Calculated properties

We ran PW91 on InIr (Pm-3m) and found that its D(E) averaged from about 0.2 eV below to about 0.2 eV above EF is 0.620 states/eV per atom and its avg. Fermi velocity vF is 3.207 10⁵ m/s.

When CuSbS2 (Pnma) is measured, the formation enthalpy is -127 kJ/mol (at 298 K, by electromotive force measurements). When CuSbS2 (R3m) is calculated with PET-OMat-S (machine-learned potential), the formation energy is -0.03 eV per atom.